Computed values

HfTlAlBi2 (P-4m2) (-2.4% (100) biaxial strain) was studied in GGA-PBEsol, where its volume equals 30.0 Å³ per atom.
HfZr2SiO8 (Pmmm) (at p = 7.5 GPa) was studied in r2SCAN meta-GGA, where its volume equals 11.2 Å³ per atom.
Within PET-OMAD-S (machine-learned potential), L12-ordered Au3Cu is found to have a volume of 15.6 Å³ per atom. As measured, it has a volume of 15.76 Å³/atom (diffraction).
Within PET-OMAD-S (machine-learned potential), LuAuSn (F-43m) (uniaxial strain ∥ [001]: -1.6%) is found to have a volume of 23.5 Å³ per atom. In the lab, unstrained LuAuSn (F-43m) shows a volume of 23.58 Å³/atom (diffraction).
Sn2GePb (P3m1) (uniaxial strain ∥ [0001]: -2%) was studied in GGA-PBEsol, where its volume equals 32.5 Å³ per atom.
Within PBE+D3(BJ), InB5P6 (P-62m) is found to have a volume of 16.9 Å³ per atom.
Within GGA-PBEsol, half-Heusler ScNiBi is found to have a volume of 19.5 Å³ per atom.
Within DFT-LDA, GaB5N4Sb2 (Amm2) is found to have a volume of 12.4 Å³ per atom.
Within r2SCAN+rVV10, brucite-type H2NiO2 (at p = 1 GPa) is found to have a volume of 7.3 Å³ per atom. Measurements on H2NiO2 (P-3m1) at ambient pressure find a volume of 7.80 Å³/atom (293 K, diffraction).
Within GGA-PBE, NaCl-type SnS is found to have a volume of 24.8 Å³ per atom. In the lab, SnS (Fm-3m) shows a volume of 24.39 Å³/atom (diffraction).
AgBi2Sb2 (P-3m1) (at 2 GPa) was studied in GGA-PBEsol, where its volume equals 25.4 Å³ per atom.
Pt7Ge2Si2 (P3m1) was studied in SevenNet-l3i5 (machine-learned potential), where its volume equals 16.6 Å³ per atom.
Within PET-OMAD-S (machine-learned potential), Zr3NbN4 (P-6m2) is found to have a volume of 11.4 Å³ per atom.
MoFeP2 (P-3m1) was studied in SevenNet-l3i5 (machine-learned potential), where its volume equals 13.6 Å³ per atom.
GaBAsSb (Pmm2) was studied in GGA-PBEsol, where its volume equals 20.3 Å³ per atom.
Within PET-OMat-S (machine-learned potential), Zr2CSi (Pmmn) (at p = 4.5 GPa) is found to have a volume of 15.7 Å³ per atom.